formula  space group  measured  theory  atomic volume [Å³ per atom]
VPt3  Pm-3m  volume 14.49 Å³/atom (diffraction)  MACE-MPA-0 (machine-learned potential)  15.1